First-principles data

Compound, Space group, Case, Functional, Remark, Result, measured
CS2, P42/mnm, -, GLLB-SC, -, calculated smallest direct gap 4.450 eV, -
BiHgBaNa, F4̄3m, +0.5% biaxial strain in the (111) plane, MS2, doubtful, mean electron effective mass 0.16 m_e, -
BiLa₃Se₂, P3̄m1, +1.5% biaxial strain in the (0001) plane, DFT-HSE06, -, calculated band gap 0.00 eV, -
ZnSc2HfO6, P-6m2, -, SevenNet-l3i5 (machine-learned potential), -, formation energy -2.89 eV/atom, -
wurtzite ZnTe, P63mc, +3% biaxial strain in the (11-20) plane, PBEsol+D3, -, "hole mass (harmonic mean over directions) 0.214 m_e; energy relative to the unstrained cell 14.16 meV/atom; mean in-plane stress, positive in tension 2.648 GPa", "unstrained ZnTe (zincblende, F-43m): hole mass 0.6 m_e"
Rh₂SrSe₆, P3̄1m, -, WC, -, formation energy -0.59 eV/atom, -
SrAg2Pt, Cmcm, -, PET-OMat-S (machine-learned potential), -, bulk modulus 57 GPa, -
CrZr₂HfC₄, P1̄, P-1 order, DFT-HSE06, doubtful: it includes the strain energy of another functional's geometry, formation energy -0.58 eV/atom, -
Ga2S3, I41md, -2% uniaxial strain along [001], mTASK, -, hole mass (harmonic mean over directions) 0.769 m_e, -
Al₂Mo₂Ti, P4/mbm, -2.4% biaxial strain in the (110) plane, DFT-r2SCAN, -, volume 15.0 Å³/atom, -
Mg₇S₅SeTe, R3m, -, DFT-PBEsol, -, formation energy -1.32 eV/atom, -
Na₂SiSe₃, Cmc2₁, "+1% biaxial strain in the (001) plane, other dimensions held", TASK, -, calculated smallest direct gap 3.784 eV, -
trirutile VTa₂O₆, -, +3% biaxial strain in the (001) plane, DFT-PBEsol, not the ground state, "largest spin moment on one atom 2.139 μB; energy relative to the unstrained cell 21.73 meV/atom; mean in-plane stress, positive in tension 10.31 GPa", -
Ag₄Mg₂Ba, I4/mmm, -, PBEsol+D3, -, formation energy -0.27 eV/atom, -
Cu4In2Al2S6TeSe, P1, at 1.5 GPa, DFT-HSE06, -, calculated smallest direct gap 1.901 eV, -
As₂Te₃, C2/m, -, r²SCAN+D3(BJ), -, lattice constant a 6.975 Å; lattice constant b 4.028 Å; lattice constant c 10.11 Å; density 6.230 g/cm³; mean distance to the nearest neighbour 2.850 Å; β of the conventional cell 90.00 °, "As2Te3 (monoclinic, C2/m): density 6.25 g/cm³"
MgSrSCl₂, P2/m, -, TASK, doubtful, hole mass (harmonic mean over directions) 1.199 m_e, -
Zn₆NPBi₂, Fm3̄m, -, DFT-r2SCAN, -, formation energy 0.26 eV/atom, -
AlYO₂S, P4mm, -, DFT (LDA), -, mean electron effective mass 0.48 m_e, -
IrSc₆TeSe, P6̄2c, -, DFT-PBEsol, -, density of states within about 0.4 eV of the Fermi level 1.028 states/eV per atom, -
Sn₃NbS₃Se₅, Pm, -, TASK, -, density of states within about 0.4 eV of the Fermi level 0.167 states/eV per atom, -
Ru₂GeSi, P2₁, -, N12-SX, -, calculated smallest direct gap 0.876 eV, "RuSi0.5Ge0.5 (alloy, P213): band gap 0.2 eV (electrical transport)"
beta-SnS, -, "+2% biaxial strain in the (010) plane, other dimensions held", mBJ, -, hole mass (harmonic mean over directions) 0.192 m_e, "unstrained SnS (orthorhombic, Pnma): hole mass 0.95 m_e (density-of-states)"
KPH, P1, -, SCAN, -, hole mass (harmonic mean over directions) 2.012 m_e, -